DFT results

compound; space group; system; method; result; lab value
tetragonal BLiO₂; -; zinc substitutional on boron, x_Zn = 12.5%; DFT-PBEsol; "lattice constant a 4.253 Å; lattice constant c 6.745 Å; mean distance from the doped site to its 4 nearest neighbours 1.859 Å; change in volume per atom 6.316 %"; -
ordered Hf0.75Zr0.25N; No. 44; -; DFT (LDA); "lattice constant a 3.111 Å; lattice constant b 10.73 Å; lattice constant c 5.390 Å"; -
beta-GaAlO3; No. 12; Pb_Ga, 25% Pb substitution; DFT-PBE; "lattice constant a 12.39 Å; lattice constant b 3.056 Å; lattice constant c 6.000 Å; mean distance from the doped site to its 4 nearest neighbours 2.147 Å; change in volume per atom 7.492 %"; -
YAl3N4; No. 12; Ti_Al (6-fold site), sublattice concentration 1/12; DFT-PBE; "lattice constant a 9.994 Å; lattice constant b 3.013 Å; lattice constant c 5.597 Å; mean distance from the doped site to its 6 nearest neighbours 2.174 Å; change in volume per atom -0.100 %"; -
Al3Ni2; R-3m; Cu substituting for Ni, 25% Cu; DFT-PBEsol; "lattice constant a 2.752 Å; lattice constant c 30.89 Å; mean distance from the doped site to its 12 nearest neighbours 2.637 Å; change in volume per atom 1.134 %"; -
WReS3Te; No. 11; -; r2SCAN+rVV10; "lattice constant a 5.675 Å; lattice constant b 3.199 Å; lattice constant c 13.20 Å"; -
cubic HgTe; No. 216; -; DFT-PBE; "lattice constant a 6.665 Å; density 7.363 g/cm³; mean distance to the nearest neighbour 2.886 Å; mean distance from Te to its 4 nearest neighbours 2.886 Å"; a = 6.46 Å, density 8.08 g/cm³ (single crystal, 298 K)
rocksalt HfC; No. 225; W_Hf, sublattice concentration 1/16; DFT-r2SCAN; "lattice constant a 4.612 Å; mean distance from the doped site to its 6 nearest neighbours 2.241 Å; change in volume per atom -1.432 %"; -
Ga4Al2SbAs5; No. 156; -; DFT-PBEsol; "lattice constant a 4.050 Å; lattice constant c 20.04 Å"; -
TiPdSi2; No. 31; Ge_Si (next to 4 Pd, 4 Si and 3 Ti), sublattice concentration 1/16; DFT-PBEsol; "lattice constant a 3.917 Å; lattice constant b 5.743 Å; lattice constant c 5.053 Å; mean distance from the doped site to its 11 nearest neighbours 2.698 Å; change in volume per atom 0.673 %"; -
CoNiB; No. 46; Mn_Co, 12.5% Mn substitution; DFT-r2SCAN; "lattice constant a 4.187 Å; lattice constant b 4.997 Å; lattice constant c 4.981 Å; mean distance from the doped site to its 15 nearest neighbours 2.476 Å; change in volume per atom 1.167 %"; -
rutile IrO2; -; In_Ir, sublattice concentration 1/8; DFT-PBEsol; "lattice constant a 4.523 Å; lattice constant c 3.189 Å; mean distance from the doped site to its 6 nearest neighbours 2.089 Å; change in volume per atom 2.504 %"; -